Within PBEsol, NbMo3 (Fm-3m) is found to have an incompressibility of 257 GPa. Within PBEsol, B1 CaTe (at 1.5 GPa) is found to have an incompressibility of 47 GPa. When CaTe (Fm-3m) is measured, the bulk modulus is 41.8 GPa (high-pressure X-ray diffraction). Within PBEsol, PbAs2O6 (P-31m) is found to have an incompressibility of 124 GPa. Within PBE, MoTaW2 (P4/mmm) is found to have an incompressibility of 265 GPa.